GGA-PBE gives SrCu2B2O6 (I4/mcm, No. 140) (remark: not the ground state) a lattice parameter a of 9.107 Å, a lattice parameter c of 6.882 Å, a mass density of 3.868 g/cc, an average nearest-neighbor distance of 1.600 Å, a minimum distance from Cu to its nearest neighbors of 1.946 Å and a maximum distance from Cu to its first-shell neighbors of 1.970 Å. In experiments on it, a = 9.001, c = 6.655 Å (diffraction). In experiments on SrCu2B2O6 (tetragonal, I-42m), the density is 4.1 g/cm³.
GGA-PBE predicts that Ti2Nb3N5 (R-3m, No. 166) (-1% biaxial strain in the (11-20) plane) has a lattice parameter a of 3.045 Å, a lattice parameter c of 37.74 Å, a mass density of 7.242 g/cc, an average nearest-neighbor distance of 2.136 Å, a minimum distance from N to its nearest neighbors of 2.095 Å and a maximum distance from N to its first-shell neighbors of 2.212 Å.
r²SCAN+rVV10 predicts that Pb2Si4CGe5 (P3m1, No. 156) (at 4.5 GPa) has a lattice parameter a of 3.370 Å, a lattice parameter c of 24.45 Å, a mass density of 6.228 g/cc, an average nearest-neighbor distance of 2.343 Å, a minimum distance from Pb to its nearest neighbors of 2.444 Å and a maximum distance from Pb to its first-shell neighbors of 3.370 Å.
r²SCAN predicts that Pb3Ti2SnO9 (Pm, No. 6) (+0.75% biaxial strain in the (001) plane) has a lattice parameter a of 5.784 Å, a unit-cell parameter b of 4.003 Å, a lattice parameter c of 8.896 Å, a mass density of 8.217 g/cc, an average nearest-neighbor distance of 2.033 Å and a minimum distance from Ti to its nearest neighbors of 1.782 Å.
GGA-PBEsol gives CoFe2O4 (Fd-3m) a lattice parameter a of 8.017 Å, a mass density of 6.050 g/cc, an average nearest-neighbor distance of 1.896 Å, a minimum distance from Co to its nearest neighbors of 1.885 Å and a maximum distance from Co to its first-shell neighbors of 1.885 Å. When it is measured, a = 8.38 Å (spinel, 293 K) and the density is 5.29 g/cm³ (inverse spinel, 298 K, X-ray density).
GGA-PBE gives Sn3Ge2Si (P3m1, No. 156) a lattice parameter a of 4.360 Å, a lattice parameter c of 10.67 Å, a mass density of 5.006 g/cc and an average nearest-neighbor distance of 2.658 Å.
GGA-PBEsol predicts that ordered Ge0.75Sn0.25 (P-3m1, No. 164) has a lattice parameter a of 4.161 Å, a lattice parameter c of 13.67 Å, a mass density of 5.452 g/cc, an average nearest-neighbor distance of 2.499 Å, a minimum distance from Sn to its nearest neighbors of 2.592 Å and a maximum distance from Sn to its first-shell neighbors of 2.807 Å.
GGA-PBEsol gives NbP (I41md, No. 109) a lattice parameter a of 3.319 Å, a lattice parameter c of 11.29 Å, a mass density of 6.620 g/cc, an average nearest-neighbor distance of 2.518 Å, a minimum distance from Nb to its nearest neighbors of 2.518 Å and a maximum distance from Nb to its first-shell neighbors of 2.523 Å. In the lab, NbP (I41md) shows a = 3.331, c = 11.365 Å and a density of 6.5 g/cm³ (tetragonal, 298 K).
GGA-PBE gives ordered Cd0.25Zn0.75O (Amm2, No. 38) a lattice parameter a of 3.346 Å, a unit-cell parameter b of 6.748 Å, a lattice parameter c of 9.554 Å, a mass density of 5.735 g/cc, an average nearest-neighbor distance of 2.026 Å and a minimum distance from Zn to its nearest neighbors of 1.974 Å.
r²SCAN gives ordered In0.5Al1.5O3 (Cm, No. 8) (+1.6% biaxial strain in the (010) plane) a lattice parameter a of 12.45 Å, a unit-cell parameter b of 3.013 Å, a lattice parameter c of 5.906 Å, a mass density of 4.488 g/cc, an average nearest-neighbor distance of 1.826 Å and a minimum distance from O to its nearest neighbors of 1.751 Å.
GGA-PBE predicts that Sc2SeTe2 (P-6m2) (-1% biaxial strain in the (0001) plane) has a lattice parameter a of 4.319 Å, a lattice parameter c of 9.381 Å, a mass density of 4.646 g/cc, an average nearest-neighbor distance of 2.793 Å, a minimum distance from Sc to its nearest neighbors of 2.494 Å and a maximum distance from Sc to its first-shell neighbors of 3.027 Å.
GGA-PBEsol gives La2NiSiO6 (P4/mmm, No. 123) (at 6 GPa) (remark: not the ground state) a lattice parameter a of 3.705 Å, a lattice parameter c of 7.624 Å, a mass density of 7.308 g/cc, an average nearest-neighbor distance of 1.954 Å, a minimum distance from Ni to its nearest neighbors of 1.853 Å and a maximum distance from Ni to its first-shell neighbors of 1.853 Å.
GGA-PBEsol predicts that B4 MgS (-0.8% biaxial strain in the (0001) plane) has a lattice parameter a of 3.994 Å, a lattice parameter c of 6.475 Å, a mass density of 2.093 g/cc, an average nearest-neighbor distance of 2.437 Å, a minimum distance from S to its nearest neighbors of 2.437 Å and a maximum distance from S to its first-shell neighbors of 2.449 Å. In experiments on unstrained MgS (Fm-3m), the density is 2.68 g/cm³ (pycnometry).
GGA-PBE gives ordered W0.375Mo0.625N (Cm, No. 8) (+1% biaxial strain in the (001) plane) a lattice parameter a of 10.05 Å, a unit-cell parameter b of 5.805 Å, a lattice parameter c of 5.667 Å, a mass density of 11.49 g/cc, an average nearest-neighbor distance of 2.168 Å and a minimum distance from W to its nearest neighbors of 2.142 Å.
GGA-PBEsol gives YTiGe (P4/nmm, No. 129) (-1.2% biaxial strain in the (001) plane) a lattice parameter a of 3.963 Å, a lattice parameter c of 7.645 Å, a mass density of 5.791 g/cc, an average nearest-neighbor distance of 2.782 Å, a minimum distance from Ge to its nearest neighbors of 2.721 Å and a maximum distance from Ge to its first-shell neighbors of 3.150 Å. Measurements on unstrained YTiGe (P4/nmm) find a = 4.049, c = 7.63 Å (diffraction).
rev-vdW-DF2 predicts that hexagonal BN (+1.5% biaxial strain in the (0001) plane) has a lattice parameter a of 2.548 Å, a lattice parameter c of 6.564 Å, a mass density of 2.234 g/cc, an average nearest-neighbor distance of 1.471 Å, a minimum distance from N to its nearest neighbors of 1.471 Å and a maximum distance from N to its first-shell neighbors of 1.471 Å. In the lab, unstrained BN (hexagonal, P63/mmc) shows a density of 2.27 g/cm³ (ceramic, sintered). In the lab, unstrained BN (hexagonal, graphite-like (B12), P63/mmc) shows a = 2.51, c = 6.69 Å.
GGA-PBEsol predicts that ordered MgGe0.5Si0.5O3 (R3, No. 146) (-2.4% biaxial strain in the (0001) plane) has a lattice parameter a of 4.744 Å, a lattice parameter c of 13.81 Å, a mass density of 4.541 g/cc, an average nearest-neighbor distance of 1.832 Å, a minimum distance from Si to its nearest neighbors of 1.757 Å and a maximum distance from Si to its first-shell neighbors of 1.828 Å.
GGA-PBEsol gives InGaO3 (I4/mcm, No. 140) (at 2.5 GPa) a lattice parameter a of 5.397 Å, a lattice parameter c of 7.317 Å, a mass density of 7.247 g/cc, an average nearest-neighbor distance of 1.982 Å, a minimum distance from In to its nearest neighbors of 2.227 Å and a maximum distance from In to its first-shell neighbors of 2.227 Å.
GGA-PBEsol gives CdPbSSe (R3m, No. 160) (+1% biaxial strain in the (11-20) plane) a lattice parameter a of 4.096 Å, a lattice parameter c of 20.12 Å, a mass density of 7.412 g/cc, an average nearest-neighbor distance of 2.811 Å, a minimum distance from Pb to its nearest neighbors of 2.967 Å and a maximum distance from Pb to its first-shell neighbors of 3.021 Å.
GGA-PBEsol predicts that Hg4PbSiP4 (Amm2, No. 38) has a lattice parameter a of 9.512 Å, a unit-cell parameter b of 3.217 Å, a lattice parameter c of 15.15 Å, a mass density of 8.320 g/cc, an average nearest-neighbor distance of 2.469 Å and a minimum distance from P to its nearest neighbors of 2.166 Å.
PBE+U gives MgEu2BSi2 (Fddd, No. 70) a lattice parameter a of 8.210 Å, a unit-cell parameter b of 14.00 Å and a lattice parameter c of 18.42 Å.
GGA-PBE predicts that NbTi3Si4 (Pmmm, No. 47) (-0.75% biaxial strain in the (100) plane) has a lattice parameter a of 3.610 Å, a unit-cell parameter b of 4.372 Å, a lattice parameter c of 7.525 Å, a mass density of 4.877 g/cc, an average nearest-neighbor distance of 2.599 Å and a minimum distance from Si to its nearest neighbors of 2.580 Å.
PBE+D3(BJ) gives WMoS2Te2 (P-6m2) (-0.5% uniaxial strain along [0001]) a lattice parameter a of 3.317 Å, a lattice parameter c of 12.80 Å, a mass density of 8.156 g/cc, an average nearest-neighbor distance of 2.571 Å, a minimum distance from W to its nearest neighbors of 2.701 Å and a maximum distance from W to its first-shell neighbors of 2.701 Å.
GGA-PBE predicts that TaReMo2P4 (Pmm2, No. 25) (-2% biaxial strain in the (001) plane) has a lattice parameter a of 3.134 Å, a unit-cell parameter b of 3.189 Å, a lattice parameter c of 11.58 Å, a mass density of 9.798 g/cc, an average nearest-neighbor distance of 2.444 Å and a minimum distance from P to its nearest neighbors of 2.434 Å.
GGA-PBEsol predicts that ordered Sn0.5Si0.5Se2 (C2, No. 5) (+1% biaxial strain in the (001) plane) has a lattice parameter a of 5.844 Å, a unit-cell parameter b of 11.87 Å, a lattice parameter c of 10.77 Å, a mass density of 4.130 g/cc, an average nearest-neighbor distance of 2.356 Å and a minimum distance from Si to its nearest neighbors of 2.271 Å.
GGA-PBEsol gives Mg5In2 (C2/m, No. 12) (+2% biaxial strain in the (100) plane) a lattice parameter a of 15.60 Å, a unit-cell parameter b of 6.275 Å, a lattice parameter c of 7.492 Å, a mass density of 3.600 g/cc, an average nearest-neighbor distance of 2.971 Å and a minimum distance from Mg to its nearest neighbors of 2.953 Å.
GGA-PBEsol gives Fe3CoMn3 (Cm) (remark: doubtful) a lattice parameter a of 7.661 Å, a unit-cell parameter b of 3.435 Å, a lattice parameter c of 5.395 Å, a mass density of 9.246 g/cc, an average nearest-neighbor distance of 2.400 Å and a β (conventional cell) of 98.12 °.
GGA-PBEsol predicts that La2PbSnS6 (P21/c) (-1.2% uniaxial strain along [100]) has a lattice parameter a of 9.651 Å, a unit-cell parameter b of 6.718 Å, a lattice parameter c of 7.513 Å, a mass density of 5.427 g/cc, an average nearest-neighbor distance of 2.654 Å and a minimum distance from Sn to its nearest neighbors of 2.493 Å.
GGA-PBE gives SrPbRu2O6 (I-42m) a lattice parameter a of 5.568 Å, a lattice parameter c of 8.071 Å, a mass density of 7.869 g/cc, an average nearest-neighbor distance of 2.120 Å, a minimum distance from Sr to its nearest neighbors of 2.571 Å and a maximum distance from Sr to its first-shell neighbors of 2.784 Å.
PBE+U predicts that KBe3NiF9 (P-6c2, No. 188) has a lattice parameter a of 6.645 Å and a lattice parameter c of 9.709 Å.
GGA-PBE predicts that NbTi2Mo3N6 (P3m1, No. 156) (at 5 GPa) has a lattice parameter a of 2.983 Å, a lattice parameter c of 15.41 Å, a mass density of 7.838 g/cc, an average nearest-neighbor distance of 2.126 Å, a minimum distance from Ti to its nearest neighbors of 2.066 Å and a maximum distance from Ti to its first-shell neighbors of 2.111 Å.
GGA-PBE gives In7P5As2 (R3m, No. 160) a lattice parameter a of 4.261 Å, a lattice parameter c of 73.03 Å, a mass density of 4.809 g/cc, an average nearest-neighbor distance of 2.596 Å, a minimum distance from As to its nearest neighbors of 2.638 Å and a maximum distance from As to its first-shell neighbors of 2.673 Å.